Pd2Co3NiSn8 [P1] was studied in r2SCAN meta-GGA, where its mean distance from Co to its 10 nearest neighbours equals 2.674 Å. Within PET-MAD-S 1.6 (machine-learned potential), a neutral vanadium vacancy (Vac_V) (next to 2 Pd and 12 V) in tetragonal V7Pd [#139] (32-atom cell, V-rich growth conditions) is found to have a formation energy of 2.46 eV. The (100) surface of YWN3 [Ama2] (7.5 Å film) was studied in HSEsol (remark: doubtful: it includes the strain energy of another functional's geometry), where its surface energy equals 1.48 J/m². monoclinic InGa3Te2Se2 [#8] was studied in DFT-LDA, where its hole mass (harmonic mean over directions) equals 0.249 m_e. Within r2SCAN meta-GGA, a substitutional Al impurity at the Sn site (Al_Sn) (site 1 of 3) in orthorhombic ordered Sn0.375Ge0.625 [#25] (1 of 12 replaced) is found to have a density of states within about 0.4 eV of the Fermi level of 0.139 states/eV per atom. Within HSE12s, Ti3MoRh2 [P4/mmm] is found to have a calculated band gap of 0.00 eV. monoclinic CaTaNb2O8 [#8] was studied in r2SCAN meta-GGA, where its density of states within about 0.4 eV of the Fermi level equals 0.263 states/eV per atom and its energy of mixing from CaNb3O8 and CaTa3O8 in the Cm structure equals -5.408 meV/atom. Within DFT (PBEsol), the (001) surface of TmAu2 [I4/mmm] (9.0 Å film) is found to have a net magnetic moment of 0.44 μB per atom. Within DFT (PBEsol), monoclinic Zr3MoC2N2 [#8] is found to have a bulk modulus of 263 GPa. Within SG4, a neutral Zr vacancy (V_Zr) in trigonal HfZr2B6 [#162] (calculated in a cell of 27 atoms) is found to have a density of states within about 0.4 eV of the Fermi level of 0.184 states/eV per atom. D03 Fe3Si was studied in r2SCAN meta-GGA, where its lattice constant a equals 5.621 Å. In experiments on Fe3Si (Fm-3m), a = 5.65 Å (cubic AlFe3-type, powder, 300 K, X-ray diffraction). The (10-10) surface of TiCu2 [P6/mmm] (7.3 Å film) was studied in HSE06 hybrid DFT (remark: doubtful: it includes the strain energy of another functional's geometry), where its surface energy equals 2.07 J/m².